At the r²SCAN level, hexagonal Mo2B3 [P63/mmc] shows an average volume per atom of 10.2 Å^3/atom.
At the r2SCAN0 level, triclinic La2Si3O9 [P-1] shows an average volume per atom of 15.2 Å^3/atom.
According to r²SCAN, Hf3Ni4Si4 [Immm] has an average volume per atom of 13.8 Å^3/atom.
According to r2SCAN+rVV10, trigonal Mg2Al2Se5 [P-3m1] has an average volume per atom of 23.1 Å^3/atom.
At the HSE level, half-Heusler NbRuSb [F-43m] shows an average volume per atom of 19.1 Å^3/atom.
At the r2SCAN+U+rVV10 level, monoclinic Ge2Te3 [C2/m] shows an average volume per atom of 35.3 Å^3/atom.
According to r2SCAN+rVV10, cubic NiAsSe [P213] has an average volume per atom of 16.4 Å^3/atom. Measurements on it find a volume of 16.66 Å³/atom (diffraction).
According to r2SCAN+rVV10, orthorhombic CsIn3Pb [Cmcm] has an average volume per atom of 33.3 Å^3/atom.